DFT results

With r2SCAN+D3(BJ), we obtain for a (101̄0) slab of hexagonal Al₃AgSc₃Ge₂ (P6̄2m) (5.8 Å thick film) an electron work function of 3.38 eV.
Calculations on orthorhombic MoSSe (Pnnm) with DFT-LDA yield a calculated widest band gap in the vicinity of the Fermi level of 0.784 eV and a calculated occupied-unoccupied gap of 0.784 eV. When MoSSe (Janus 1H monolayer, P3m1) is measured, the optical gap is 1.75 eV (monolayer, 77 K, photoluminescence).
Calculations on a neutral Fe vacancy in V2Fe3Ge (P63/mmc) (36-atom cell) with r2SCAN meta-GGA (remark: doubtful) yield a mean outward NN displacement Δr around the defect of -0.021 Å and a maximum atomic displacement in the host lattice of 0.289 Å.
Calculations on a Mn atom occupying a Cu lattice site in stannite-type SnCdCu₂Se₄ (Mn doping level: 25%) with r2SCAN meta-GGA (remark: doubtful: the moment doesn't fit the electron count, so bands are partly filled on this k-mesh) yield a total spin magnetic moment of the cell of 4.377 μB and a maximum spin magnetic moment on a single atom of 4.352 μB.
With r2SCAN+SOC, we obtain for Cu substituting for Ag in MgY3Ag4 (P4/mmm) (1 in 16) (remark: doubtful: it includes the strain energy of another functional's geometry) a ΔE_sub of 0.29 eV.
With DFT-LDA, we obtain for Ru2CoAl3 (P4/mmm) a N(E) within ~0.2 eV of EF of 0.667 states/eV per atom.
Calculations on a neutral In-on-Ru antisite in Y2RuIn3 (P63/mmc) (36-atom cell, from the pure elements) with HSE06 hybrid DFT (remark: doubtful: it includes the strain energy of another functional's geometry) yield a formation energy of 0.29 eV.
With HSE06 hybrid DFT, we obtain for an Al atom occupying a Ga lattice site in tetragonal GaIr₂Ti (P4/mmm) (site fraction 1/8) a N(E) within ~0.4 eV of EF of 0.278 states/eV per atom.
With MACE-MPA-0 (machine-learned potential), we obtain for Rb substituting for Sr in Sr2Cu3O5 (Cmmm) (1 in 8) a ΔE_sub of 3.78 eV.
With DFT (PBEsol), we obtain for a W atom occupying a Bi lattice site in hexagonal Bi₂Ge₃O₉ (P6₃/m) (site fraction 1/4) (remark: doubtful: two programs disagree under PBEsol) a maximum spin magnetic moment on a single atom of 1.357 μB.
Calculations on a Sn atom occupying a Ge lattice site in Cr3Si-type V₃Ge (site fraction 1/8) with r2SCAN+SOC yield a N(E) within ~0.4 eV of EF of 1.158 states/eV per atom.
With HISS, we obtain for a Hg atom occupying a Ga lattice site (5-fold site) in tetragonal Al₄Ga₃ZnLa₂ (P4̄m2) (site fraction 1/12) a N(E) within ~0.4 eV of EF of 0.307 states/eV per atom.